Simulation summary

We ran PBEsol, quasi-harmonic to first order on LiLuO₂ (lithium lutetium oxide) in #62 and found that its orientationally averaged linear TEC α at room temperature (GGA-PBEsol) is 9.8 ppm/°C, its mean linear CTE (300–1000 K, PBEsol) is 11.6 ppm/°C, its PBEsol Grüneisen parameter γ at room temperature is 1.34, its isochoric thermal pressure coefficient at room temperature calculated with the PBEsol functional is 3.76 MPa/K, its a-axis thermal expansion coefficient at room temperature (PBEsol) is 5.0 ppm/°C and its αb (300 K, PBEsol) is 12.2 ppm/°C.
We ran DFT-PBE on NbCo₂Si₂ (niobium cobalt silicide) in #139 and found that its net spin moment is 0.00 Bohr magnetons per atom.
We ran DFT-r2SCAN on Mn₄SnAs₃ (manganese tin arsenide) in #59 and found that its net spin moment is 1.78 Bohr magnetons per atom.
We ran r2SCAN+U on NbVF₆ (niobium vanadium fluoride) in #225 and found that its cell volume per atom is 16.4 Å³/atom.
When KTaP₂O₈ in #147 is calculated with DFT-r2SCAN, the K0 is 19 GPa.
We ran GW (G0W0 from r2SCAN) on K2AgSb in Cmcm (start: r²SCAN) and found that its calculated Eg is 2.03 eV.
We ran HSE06+D3 on PbNaIF₂ in #107 and found that its calculated Eg is 3.68 eV.
When NaZnAs (sodium zinc arsenide) in #129 is calculated with HSEsol, the calculated Eg is 1.18 eV.
When Tl₅Te₃ (thallium telluride) in #140 is calculated with DFT-PBE, the enthalpy of formation is -0.28 eV/atom. In experiments on Tl5Te3 (I4/mcm), the formation enthalpy is -0.224 eV/atom (experimental value quoted from earlier work).
When CaCrF₆ (calcium chromium fluoride) in #148 is calculated with spin-polarised G0W0 from HSE06, the height of the lowest empty d state above the conduction band bottom from one-shot GW on top of HSE06 is 0.00 eV.
We ran DFT-HSE06 on CuSiO2F2 in Imma and found that its calculated minimum direct band gap is 4.61 eV.
We ran DFT-r2SCAN on CaTi2O5 in C2/m and found that its density ρ is 3.95 g/cm3, its energy relative to competing phases is 33 meV/atom and its E_coh per atom is 6.58 eV/atom.
We ran rev-vdW-DF2 on Cu₃Ba₂O₄Br₂ in #139 and found that its cell volume per atom is 20.6 Å³/atom. Measurements on it find a volume of 20.31 Å³/atom (diffraction).
When Mn₄O₆H₃Br₂ in #160 is calculated with DFT-PBE, the net spin moment is 0.47 Bohr magnetons per atom.
We ran r2SCAN+rVV10 on GaZnSbTe in #156 and found that its enthalpy of formation is -0.35 eV/atom.
We ran DFT-PBE on elpasolite TiNaK₂F₆ and found that its largest site-resolved magnetic moment is 0.69 μB, its Js is 0.08 T and its lowest energy among non-FM spin configurations, referenced to FM is 0.0 meV per magnetic atom.